formula; space group; case; observed; theory; remark; result
AlInO3; R3c; (11-20) surface, 5.2 Å film; -; DFT-r2SCAN; -; specific surface energy 1.38 J m⁻²
B2 CoGa; Pm3̄m, No. 221; -; volume = 11.92 Å³/atom (diffraction); DFT (LDA); -; volume 11.1 Å^3/atom
YAlO3; Pnma; (100) surface, 8.0 Å film; -; HSE06@PBE; -; calculated energy gap 5.16 eV
C14 Ge1 Si1; Imm2, No. 44; -; -; GLLB-SC; -; directionally averaged hole effective mass (harmonic mean) 0.478 m₀
InP; -; (110) film, about 8 Å thick, with As for the outermost P; -; PBE0@PBE; -; E_vac − E_CBM 3.21 eV
L1₁-ordered PtCu(101̄0) surface; -; d_slab = 3.9 Å; -; DFT-PBE; -; WF 5.26 eV
S1 Se1 W1; R3m, No. 160; atomically thin sheet, thickness 1 layer; -; vdW-DF-cx; doubtful; ionization potential 5.18 eV
Cd2 Mg1 S4 Zn1; P3m1, No. 156; -; -; DFT-PBEsol; -; "directionally averaged hole effective mass (harmonic mean) 0.476 m₀; modulus of rigidity (Hill average) 19.66 GPa; Young's modulus E in the Hill approximation 53.41 GPa; c11 88.76 GPa; c12 50.82 GPa"